Simulation summary

compound & space group & case & method & computed largest energy gap near the Fermi level [eV] & computed energy separation between the highest filled and lowest empty states [eV] & expt. \\
\hline
rhombohedral ordered Mg$_{0.25}$Zn$_{0.75}$O & R3m, no. 160 & neutral Zn interstitial (Zn$_\text{i}$), 32-atom supercell & PBEsol & 0.648 & 0.000 & Mg0.25Zn0.75O (alloy, P63mc): band gap 3.83 eV (film, optical absorption) \\
trigonal Zn$_{3}$SeTe$_{2}$ & P3m1, no. 156 & neutral interstitial O (O$_\text{i}$), 36-atom supercell & HSE06@PBE & 1.566 & 1.566 & - \\